Compound & Symmetry & Case & Method & Remark & Result & experimental value \\
\hline
AgCl & P63/mmc & - & PBE & - & volume 26.7 Å³/atom & AgCl (Fm-3m): volume = 21.33 Å³/atom (diffraction) \\
fluorite HfO$_{2}$ & - & - & PBE & - & volume 10.8 Å³/atom & volume = 11.15 Å³/atom (diffraction) \\
RbLi7Mn2O6 & C2/m & - & PBE+U & - & formation energy -1.92 eV/atom & - \\
ordered Ga$_{0.75}$Al$_{0.25}$N & Pm & at 10 GPa & PBEsol & - & volume 10.6 Å³/atom & - \\
Ba$_{2}$HfO$_{4}$ & I4/mmm & - & PBEsol & - & calculated band gap 3.37 eV & - \\
magnetite (Fe$_{3}$O$_{4}$) & - & -2.4% uniaxial strain along [111] & CHGNet 0.3.0 (machine-learned potential) & not the ground state & volume 11.0 Å³/atom & unstrained Fe3O4 (Fd-3m): volume = 10.58 Å³/atom (diffraction) \\
L12 Ag$_{3}$In & - & - & r²SCAN & - & Poisson's ratio (Hill average) 0.385; longitudinal speed of sound in a polycrystal 3.497 km/s; transverse speed of sound in a polycrystal 1.514 km/s; elastic Debye temperature 192.9 K & - \\
SrAg$_{4}$PSb & R3m & -2% biaxial strain in the (0001) plane & PBEsol & - & calculated band gap 0.00 eV & - \\
TiO$_{2}$ & Pnma & - & revTPSS & doubtful: it includes the strain energy of another functional's geometry & energy relative to the Pbca structure 76.83 meV/atom & - \\
Na3AuO2 & R-3c & - & MACE-MPA-0+D3(BJ) (machine-learned potential) & without LO-TO splitting & highest zone-center phonon frequency 551 cm-1 & - \\
WSeTe & P$\bar{6}$m2 & +1% biaxial strain in the (0001) plane & rev-vdW-DF2 & - & lattice constant a 3.450 Å; lattice constant c 27.10 Å; density 9.283 g/cm³; mean distance to the nearest neighbour 2.637 Å; shortest distance from Se to its first shell of neighbours 2.569 Å; longest distance from Se to its first shell of neighbours 2.577 Å & - \\
Co$_{3}$PtSi$_{4}$ & R3 & +1% uniaxial strain along [0001] & PBE & - & lattice constant a 6.393 Å; lattice constant c 8.039 Å; density 8.479 g/cm³; mean distance to the nearest neighbour 2.369 Å; shortest distance from Pt to its first shell of neighbours 2.433 Å; longest distance from Pt to its first shell of neighbours 2.803 Å & - \\
monoclinic MnSb$_{2}$S$_{4}$ & - & -0.75% biaxial strain in the (001) plane & rev-vdW-DF2 & - & volume 22.5 Å³/atom & unstrained MnSb2S4 (Pnma): volume = 22.45 Å³/atom (diffraction) \\
HfSnO$_{4}$ & Cmmm & - & r²SCAN & - & calculated smallest direct gap 2.796 eV & - \\
IrNi$_{3}$Ge$_{2}$Si$_{2}$ & Pm & +4.5% biaxial strain in the (100) plane & PBE & - & volume 14.4 Å³/atom & - \\
Pb$_{4}$SnS$_{4}$Te & R3m & +3% uniaxial strain along [010] & PBEsol & - & lattice constant c 51.07 Å; density 7.420 g/cm³; mean distance to the nearest neighbour 2.940 Å; shortest distance from S to its first shell of neighbours 2.847 Å; longest distance from S to its first shell of neighbours 2.989 Å; mean transverse strain -1.008 % & - \\
Ga2AlSb3 & I-4m2 & - & GW (G0W0@PBEsol) & - & calculated smallest direct gap 1.035 eV & - \\
LaYO3 & P-3m1 & - & r²SCAN & - & calculated smallest direct gap 4.146 eV & - \\
cubic AlF$_{3}$ & - & +1.5% biaxial strain in the (111) plane, other dimensions held & GW (G0W0@PBEsol) & - & calculated smallest direct gap 13.04 eV & unstrained AlF3 (R-3c): band gap = 11.0 eV (approximate value) \\
ordered NiSi$_{0.125}$Ge$_{0.875}$ & Pm & +2.4% biaxial strain in the (001) plane & PBEsol & - & lattice constant a 5.446 Å; lattice constant b 3.498 Å; lattice constant c 11.11 Å; density 7.896 g/cm³; mean distance to the nearest neighbour 2.334 Å; shortest distance from Ni to its first shell of neighbours 2.280 Å & - \\
Na5Cr2F13 & C2/m & - & r²SCAN & - & net magnetic moment 0.20 μB/atom & - \\
TiMoN$_{2}$ & Pmm2 & - & r²SCAN & - & volume 9.8 Å³/atom & - \\
ordered Sn$_{2.25}$Si$_{0.75}$O$_{4}$ & C222 & -1.5% biaxial strain in the (001) plane & r2SCAN+rVV10 & - & calculated band gap 1.22 eV & - \\
RhCoAs & Pnma & +2.4% uniaxial strain along [010] & MACE-MPA-0 (machine-learned potential) & - & volume 13.3 Å³/atom & unstrained RhCoAs (Pnma): volume = 12.99 Å³/atom (diffraction) \\